DFT results

DFT (r2SCAN) gives Li3Zn3GaAs4 (space group P-43m) a net spin moment of 0.0 μ_B/atom.
r2SCAN+rVV10 predicts that LaI2Cl (space group Cmcm) has a B0 of 19 GPa.
r2SCAN+U predicts that SrLa2Co2O6 (space group C2/m) has an E_f of -2.7 eV/atom.
hybrid DFT (HSE06) predicts that CsK3SeS (space group R-3m) has an average volume per atom of 39 Å³/atom.
DFT (r2SCAN) predicts that the (100) surface of Ba4Mg2Cd2SbAs3F4 (space group Cmm2) has a surface formation energy of 0.7 J m-2.
r2SCAN+rVV10 predicts that pyrochlore Sn2Nb2O7 has a calculated Eg of 1.0 eV. As measured, it has a band gap of 2.22 eV (pyrochlore, cubic, powder, UV-vis diffuse reflectance).
DFT (r2SCAN) gives Zr2O (space group P63/mmc) an average volume per atom of 16 Å³/atom.
hybrid DFT (HSE06) predicts that Cu3Hg2Be2In2AlTe10 (space group C2) has a net spin moment of 0.0 μ_B/atom.
DFT (r2SCAN) predicts that Na2AgAuO2 (1 0 0) (space group Fmmm) has a surface formation energy of 0.4 J m-2.
DFT (r2SCAN) gives RhCuAs (1 0 0) (space group Pnma) a r2SCAN energy change on adsorption of CH4 without dissociation of -0.10 eV.
DFT (r2SCAN) predicts that the (100) surface of Sr3Ca3RhPd2 (space group Pnma) has a work function Φ of 2.5 eV.
HSE06, as a correction to r2SCAN+rVV10 gives Cs6Sb2Se7 (0 1 0) (space group P-1) a HSE06 ionization potential of 3.33 eV and an electron affinity χ of the lowest-energy surface calculated with HSE06 of 1.27 eV.
DFT (r2SCAN) gives Mg8Ga11Sn8As27 (1 0 0) (space group I-4) a surface formation energy of 0.6 J m-2.
DFT (r2SCAN) gives MnNb3O6 (space group P6322) a net spin moment of 0.4 μ_B/atom.
r2SCAN+rVV10 gives Li2Ga2Ge2Si10Se2S (space group P-3m1) a net spin moment of 0.0 μ_B/atom.
DFT (r2SCAN) predicts that Ba8NiTa16O24(PO3)(PO4)15 (space group R3) has a net spin moment of 0.0 μ_B/atom.
DFT (r2SCAN) predicts that Nb4N5 (space group P-6m2) has a mass density of 7.63 g/cc, a signed distance to the hull of all other phases (positive above) of 189 meV atom⁻¹, a cohesive energy of 6.59 eV/atom and a total density of states (TDOS) at EF of 0.45 per eV per atom.
DFT (r2SCAN) predicts that Heusler LiPd2Si (3 3 1) has a work function Φ of 3.9 eV.
DFT (r2SCAN) predicts that YPd2 (space group I4/mmm) has a B0 of 110 GPa.
DFT (r2SCAN) predicts that VFeB6 (space group Pmn2_1) has an E_f of -0.3 eV/atom.
r2SCAN+rVV10 predicts that ZnIn10Al8SiP20 (space group P1) has an average volume per atom of 23 Å³/atom.
DFT (r2SCAN) predicts that BaZnOTe (space group Cmcm) has a mass density of 6.08 g/cc, a signed distance to the hull of all other phases (positive above) of 92 meV atom⁻¹ and a cohesive energy of 3.94 eV/atom.
DFT (r2SCAN) predicts that YSc15SnSi15O56 (space group P1) has an average volume per atom of 9 Å³/atom.
DFT (r2SCAN) gives Sc3V6C8 (space group R-3c) an average volume per atom of 11 Å³/atom.
DFT (r2SCAN) gives SrSc3HfInCON (0 1 0) (space group Cmcm) a work function Φ of 1.9 eV.
DFT (r2SCAN) predicts that the (221) surface of PtZn3 (space group Pm-3m) has a surface formation energy of 1.1 J m-2.
DFT (r2SCAN) predicts that Sr5In (space group Pnma) has a mass density of 3.09 g/cc, a signed distance to the hull of all other phases (positive above) of 19 meV atom⁻¹, a cohesive energy of 2.11 eV/atom and a total density of states (TDOS) at EF of 0.57 per eV per atom.
r2SCANh gives TiTa(PO4)3 (space group R3c) a calculated Eg of 4.4 eV.
DFT (r2SCAN) predicts that FeSiN2 (space group Pna2_1) has a B0 of 205 GPa.
r2SCAN+rVV10 gives Mg2HfSn2Se8 (0 1 0) (space group P2_1) a surface formation energy of 0.4 J m-2.
r2SCAN+rVV10 predicts that tin sesquisulfide (space group R-3m) has an average volume per atom of 23 Å³/atom. In experiments on Sn2S3 (Pnma), the volume is 23.34 Å³/atom (diffraction).
r2SCAN+rVV10 predicts that CsNaSe2 (space group Pmc2_1) has an average volume per atom of 31 Å³/atom.